First-principles data

When Cu2O (space group Pn-3m) (-1.5% biaxial strain in the (001) plane) is calculated with GW (G0W0@LDA), the calculated min. direct gap is 1.355 eV. Experiment gives unstrained Cu2O (cuprite, Pn-3m) a band gap of 2.17 eV.
We ran revPBE on nickeline (nickel arsenide) (+1% biaxial strain in the (0001) plane) and found that its D(E) averaged from about 0.2 eV below to about 0.2 eV above EF is 0.677 states/eV per atom, its E_strained − E_unstrained is 1.734 meV per atom and its mean in-plane normal stress in the tension-positive convention is 1.819 GPa.
We ran PBEsol on Al4P3N (space group P-43m) and found that its hole conductivity effective mass (directional harmonic mean) is 0.400 m_e, its G_VRH is 54.92 GPa, its polycrystalline Young's modulus (Hill) is 140.1 GPa, its ω_max(Γ) of the simulation cell is 517.3 cm⁻¹, its alloy formation enthalpy from the F-43m parent compounds AlP and AlN is 168.6 meV per atom and its polycrystalline Poisson's ratio ν (Hill average) is 0.276.
When ZB indium phosphide (+1.5% uniaxial strain along [001]) is calculated with PBE, the calculated min. direct gap is 0.382 eV. Experimentally, unstrained InP (cubic (-43m), F-43m) has a band gap of 1.35 eV.
When tin dioxide (space group I-42d, #122) is calculated with r2SCAN+D3(BJ) (remark: doubtful: it includes the strain energy of another functional's geometry), the E_form is -1.44 eV/atom. When SnO2 (rutile, P42/mnm) is measured, the formation enthalpy is -138.8 kcal/mol.
When TiTaVAl5 (space group P4/mmm) is calculated with LDA, the D(E) averaged from about 0.2 eV below to about 0.2 eV above EF is 0.457 states/eV per atom.
We ran r²SCAN on rutile lead dioxide and found that its E_form is -1.00 eV/atom. As measured, it has a formation enthalpy of -277 kJ/mol (tetragonal).
When Al2PSb (space group P-4m2) (+2% uniaxial strain along [100]) is calculated with PBEsol, the cell volume per atom is 24.7 A^3/atom.
When beta-cristobalite silica (space group I-42d, #122) (+1% biaxial strain in the (001) plane) is calculated with rSCAN, the hole conductivity effective mass (directional harmonic mean) is 2.997 m_e, the E_strained − E_unstrained is -0.239 meV per atom and the mean in-plane normal stress in the tension-positive convention is 0.390 GPa.
We ran PET-OMAD-S (machine-learned potential) on ordered In0.75Al0.25P (space group P3m1, #156) (remark: without LO-TO splitting) and found that its highest optical phonon frequency at Γ is 418 cm⁻¹.
We ran RPBE on α-diplatinum silicide (at 6 GPa) and found that its frequency of the lowest Γ-point optical mode (negative values denote imaginary frequencies) is 136.2 cm⁻¹.
We ran r²SCAN on A15 GaNb3 (on the lattice of Nb3Sn) and found that its D(E) averaged from about 0.2 eV below to about 0.2 eV above EF is 1.511 states/eV per atom.
We ran LDA on Ag3Pt (space group Pmmm, #47) and found that its E_form is 0.01 eV/atom.
When ordered Sc0.5Al0.5N (space group P-4m2, #115) (+2% biaxial strain in the (001) plane) is calculated with PBEsol, the bulk modulus B is 161 GPa.
We ran PBEsol on hcp rhenium and found that its Debye characteristic temperature from elastic data is 403.3 K. As measured, it has a Debye temperature of 415 K (hcp).
When IrRu (space group P4/mmm, #123) is calculated with PET-OMAD-S (machine-learned potential) (remark: without LO-TO splitting), the highest optical phonon frequency at Γ is 167 cm⁻¹.
When titanium tin carbide MAX phase (space group P6_3/mmc, #194) is calculated with LDA, the calculated electronic band gap is 0.00 eV.
We ran PET-OMat-S (machine-learned potential) on NiAg (space group P-3m1, #164) and found that its E_form is 0.22 eV/atom.
When Ru2CaP2 (space group I4/mmm, #139) is calculated with PBEsol, the phonon-limited in-plane resistivity ρab at room temperature is 17.65 μΩ cm, the phonon-limited resistivity along the c axis at room temperature is 12.30 μΩ cm, the dimensionless electron–phonon coupling λel-ph is 0.247 and the electronic MFP λe (T = 300 K) is 11.76 nm.
We ran r²SCAN on AlB2N2P (space group I-4m2) (+1.2% biaxial strain in the (001) plane) and found that its hole conductivity effective mass (directional harmonic mean) is 0.391 m_e.
When zinc-blende boron phosphide (space group F-43m, #216) (at 8 GPa) is calculated with PBE+D4, the cell volume per atom is 10.9 A^3/atom. As measured, BP (F-43m) at ambient pressure has a volume of 11.77 Å³/atom (diffraction).
We ran PBEsol on anatase titanium dioxide (+4.5% biaxial strain in the (110) plane, other dimensions held) and found that its calculated electronic band gap is 2.04 eV. In the lab, unstrained TiO2 (anatase, I41/amd) shows a band gap of 3.2 eV (bulk).
When antifluorite lithium telluride (space group Fm-3m, #225) is calculated with PBEsol, the CBM effective mass is 0.35 m_e.
When In2BP3 (space group I-4m2, #119) is calculated with PBE+D3, the bulk modulus B is 80 GPa.